Simulation summary

Calculations on P2TeO8 in C2/m with AK13 yield a CBM effective mass of 1.75 m_e.
Calculations on CuAl2-type AgIn2 with LDA yield an atomic volume of 21.0 Å3/atom. In the lab, AgIn2 (I4/mcm) shows a volume of 22.17 Å³/atom (diffraction).
With r²SCAN, we obtain for orthorhombic Mo2C (molybdenum hemicarbide) in Pbcn (+1.5% biaxial strain in (100), no Poisson relaxation) a N(E) within ~0.4 eV of E_F of 0.555 states/eV per atom and a ⟨σ_∥⟩ (tension positive) of 9.557 GPa.
With r²SCAN, we obtain for orthorhombic TaWMo4CuIr in Pmm2 an E_f of 0.01 eV per atom.
Calculations on CaYLi2Sn2 in P-3m1 with r²SCAN+D3(BJ) yield a N(E) within ~0.2 eV of E_F of 0.419 states/eV per atom.
Calculations on Ir3NiCu2 in P4mm (on the lattice of Co3NiCu2) with r²SCAN-L yield a calculated band gap of 0.00 eV.
With optB88-vdW, we obtain for Sr8Sn3GeP8 in P1 a calculated band gap of 0.66 eV.
With GFN1-xTB (tight binding), we obtain for trigonal In3Al3P4As2 in P3m1 a Hill-averaged shear modulus G_H of 23.04 GPa, a Hill-averaged Young's modulus of 61.87 GPa, a c11 of 97.69 GPa, a c12 of 53.98 GPa, a c13 of 43.79 GPa and a c33 of 111.4 GPa.
With r²SCAN+D3(BJ), we obtain for CH3N3O2Se in P-1 (at 2 GPa) (remark: without LO-TO splitting) a top zone-centre optical mode of 3201 cm⁻¹.
Calculations on orthorhombic TiTaCo5Pt in Pmm2 with r²SCAN yield a calculated band gap of 0.00 eV.
With r²SCAN, we obtain for tetragonal Mg3Ag4Al in I4/mmm a N(E) within ~0.2 eV of E_F of 0.213 states/eV per atom.
Calculations on rhombohedral Bi4Se3Te3 in R3m (+0.8% axial strain in the [11-20] direction) with BEEF-vdW yield a calculated band gap of 0.41 eV.
Calculations on Ni4Co2AuIn3 in Pm (+1.5% biaxial strain in the (001) plane) with HSE (remark: doubtful) yield a strain-induced change in total energy of 3.014 meV per atom and a ⟨σ_∥⟩ (tension positive) of 1.945 GPa.
With DD-r²SCANH, we obtain for orthorhombic Sc2O3 (scandium sesquioxide) in Pbca (+1.2% biaxial strain parallel to (100)) a calculated E_g (direct) of 6.673 eV. When unstrained Sc2O3 (Ia-3) is measured, the band gap is 6.0 eV (approximate).
With GGA-PBEsol, we obtain for monoclinic MgAl2Se2S2 in C2 a bulk elastic modulus of 42 GPa.
Calculations on rhombohedral ZnGa2SnO6 in R3 with AM05 (remark: doubtful: it includes the strain energy of another functional's geometry) yield an E_f of -1.78 eV per atom.
With HSE06+D3(BJ), we obtain for monoclinic CH3F in P21/c a calculated E_g (direct) of 8.995 eV.
Calculations on Pd6NiAg in P4/mmm (+0.5% uniaxial strain along [001]) with WC yield a N(E) within ~0.2 eV of E_F of 1.515 states/eV per atom, a near-E_F spin polarization of -40.03 % and a highest spin moment of any atom of 0.788 Bohr magnetons.
Calculations on Cu4S in P-421c with mBEEF yield a N(E) within ~0.4 eV of E_F of 0.203 states/eV per atom.
With HSE06+D3(BJ), we obtain for monoclinic C2H5N7O4 in P21/c a calculated band gap of 3.40 eV.
Calculations on tetragonal MnFe in P4/nmm with BEEF-vdW yield an E_f of 0.08 eV per atom.
With r²SCAN, we obtain for orthorhombic Cu5Ag5Sn2 in Pmmm an atomic volume of 15.7 Å3/atom.
With AM05, we obtain for tetragonal Li2MgSiS4 in I-4 (+2% biaxial strain parallel to (001)) a calculated band gap of 3.41 eV.
Calculations on tetragonal Cs2AlH5 in P4/mmm with GGA-PBEsol yield a bulk elastic modulus of 20 GPa.
Calculations on hexagonal Ta3RhFe2Al3 in P-62m (keeping the Hf3RhFe2Al3 lattice) with GGA-PBEsol yield a N(E) within ~0.2 eV of E_F of 0.569 states/eV per atom, a near-E_F spin polarization of 8.65 %, a Hill-averaged shear modulus G_H of 60.28 GPa, a Hill-averaged Young's modulus of 159.2 GPa, a c11 of 229.7 GPa and a c12 of 106.2 GPa.
Calculations on hexagonal MgAuAs in P63/mmc (keeping the MgAuP lattice) with r²SCAN yield a N(E) within ~0.2 eV of E_F of 0.174 states/eV per atom.
With PET-MAD-S 1.6 (machine-learned potential), we obtain for tetragonal Mg4AgAl3 in P4/mmm a Hill-averaged shear modulus G_H of 32.84 GPa, a Hill-averaged Young's modulus of 82.56 GPa, a c11 of 106.3 GPa, a c12 of 22.01 GPa, a c13 of 41.35 GPa and a c33 of 87.41 GPa.
Calculations on WNi2Zn3 in P4/mmm with GGA-PBEsol (remark: without LO-TO splitting) yield a top zone-centre optical mode of 264 cm⁻¹.
With r²SCAN, we obtain for TaCu6Ni2 in C2/m an atomic volume of 12.0 Å3/atom.
With optB86b-vdW, we obtain for orthorhombic Pb4Ge3Sn in Cmm2 (+1% biaxial strain parallel to (100)) a N(E) within ~0.2 eV of E_F of 0.299 states/eV per atom.
Calculations on TaMn2In in P4/mmm (no spin) with LDA (remark: doubtful: it includes the strain energy of another functional's geometry) yield an energy referenced to the solution from a ferromagnetic initial guess of 61.55 meV per Mn atom.
With PBEsol+D3(BJ), we obtain for rhombohedral Sn2Zn5S7 in R3m (remark: doubtful: it includes the strain energy of another functional's geometry) an E_f of -0.67 eV per atom.